DFT results

orthorhombic PtSi (space group Pnma, orthorhombic), As replacing Si, 1 in every 16 substituted
functional: SevenNet-l3i5 (machine-learned potential)
substitutional energy: 0.7 eV

trigonal SnGaSrH (space group P3m1, trigonal)
functional: DFT-PBE
unit cell dimension a: 4.483 Å
lattice parameter c: 5.185 Å
measured: a = 4.483, c = 5.191 Å (diffraction)

rhombohedral SnZnAs2 (space group R3m, rhombohedral), neutral antisite As on the Zn sublattice, 28-atom simulation cell
functional: DFT-r2SCAN
density of states N(E) averaged over approximately EF ± 0.4 eV: 0.190 states/eV per atom

CSi2 (space group P3m1), neutral C-on-Si antisite (next to 4 C), 24-atom cell, Si-rich
functional: MACE-MPA-0 (machine-learned potential)
ΔEf: 3.2 eV

Cu (space group Fm-3m), (111) surface, 16.8 Å film
functional: PW91
density of states N(E) averaged over approximately EF ± 0.2 eV: 0.322 states/eV per atom

GaAs, (10-10)-oriented film, approx. thickness 10 Å, Sb instead of the outermost As
functional: DFT-PBE
ionization energy: 4.1 eV

rhombohedral AgCoY2Sb2 (space group R3m, rhombohedral)
functional: DFT-PBEsol
unit cell dimension a: 4.551 Å
lattice parameter c: 22.32 Å

hexagonal PbMgLi2 (space group P63/mmc, hexagonal), (0001) face, 17.3 Å slab
functional: DFT (LDA)
remark: doubtful: it includes the strain energy of another functional's geometry
surface energy per unit area: 0.4 J/m^2